{"compound": "GeSSe", "space_group": "P3m1", "system": "sheet, 1 layer", "method": "HSE06 hybrid DFT", "remark": "doubtful", "electron affinity (EA) [eV]": 5.29}
{"compound": "In2GaSe2S", "system": "sheet", "method": "HSE06@PBE", "electron affinity (EA) [eV]": 3.90}
{"compound": "Pb5S3Se2", "space_group": "#166", "system": "(11-20) surface, 8.5 Å film", "method": "DFT (PBEsol)", "electron affinity (EA) [eV]": 3.50}
{"compound": "orthorhombic GeS", "space_group": "#62", "system": "sheet, 5 layers", "method": "rev-vdW-DF2", "electron affinity (EA) [eV]": 3.83, "lab value": "GeS (Pnma): electron affinity 4.11 eV (photoemission ionisation energy minus band gap)"}